Computed values

When CsIn5S8 in C2/m, #12 is calculated with r2SCAN+rVV10, the atomic volume is 23.9 Å^3/atom.

We ran r²SCAN on Pr2GeAs in Cmcm, #63 and found that its atomic volume is 27.4 Å^3/atom.

We ran r²SCAN on hexagonal La2O2S and found that its atomic volume is 19.8 Å^3/atom. In experiments on it, the volume is 19.70 Å³/atom (diffraction).

We ran r²SCAN on Nb3P in Pm-3n, #223 and found that its atomic volume is 16.1 Å^3/atom.

We ran r²SCAN on MnFe2Sn3 in Cmmm, #65 and found that its atomic volume is 18.7 Å^3/atom.

When Pa5Hf in C2/m, #12 is calculated with r²SCAN, the atomic volume is 24.1 Å^3/atom.

When SrPrVO4 in I4mm is calculated with HSE, the atomic volume is 13.3 Å^3/atom.

We ran r2SCAN+U on Li4Mn2Ti3V3O16 in P1 and found that its atomic volume is 10.5 Å^3/atom.

When SrLaZnRuO6 in P21, #4 is calculated with r²SCAN, the atomic volume is 12.4 Å^3/atom.

We ran r²SCAN on Rh2Pt5 in C2/m, #12 and found that its atomic volume is 15.0 Å^3/atom.

When nevskite (BiSe) in P-3m1, #164 is calculated with r2SCAN+rVV10, the atomic volume is 30.1 Å^3/atom. Measurements on BiSe (Fm-3m) find a volume of 26.87 Å³/atom (diffraction).

We ran r²SCAN on ScNb4C4 in I4/m, #87 and found that its atomic volume is 12.7 Å^3/atom.

We ran r²SCAN on Fe5Ni2 in I4/mmm, #139 and found that its atomic volume is 11.5 Å^3/atom.

When Sr3Si6O9N4 in P3 is calculated with r²SCAN, the atomic volume is 13.1 Å^3/atom.

When Ca2MnSnO6 in P21/c, #14 is calculated with r2SCAN+U, the atomic volume is 11.3 Å^3/atom.

When LiCdGe in P-6m2 is calculated with r²SCAN, the atomic volume is 19.3 Å^3/atom.

We ran r2SCAN+rVV10 on Bi in C2/m, #12 and found that its atomic volume is 33.2 Å^3/atom. Measurements on Bi (R-3m) find a volume of 35.38 Å³/atom (diffraction).

When La2SnO5 in Pnma, #62 is calculated with HSE, the atomic volume is 15.4 Å^3/atom.

When Cu2ZnSiSeS3 in Pc, #7 is calculated with r²SCAN, the atomic volume is 18.7 Å^3/atom.

We ran rev-vdW-DF2 on Ca2In2SeS4 in P-3m1, #164 and found that its atomic volume is 25.8 Å^3/atom.

We ran r²SCAN on CsCuZrSe3 in Cmcm, #63 and found that its atomic volume is 27.1 Å^3/atom. In experiments on it, the volume is 26.32 Å³/atom (153 K, diffraction).

When CuAu-ordered InGaSb2 in P-4m2, #115 is calculated with r²SCAN, the atomic volume is 32.0 Å^3/atom.

When Zn2TaN3 in Cmc21, #36 is calculated with r²SCAN, the atomic volume is 12.6 Å^3/atom.

When Y3GeN2 in C2/m, #12 is calculated with r2SCAN+D4, the atomic volume is 17.6 Å^3/atom.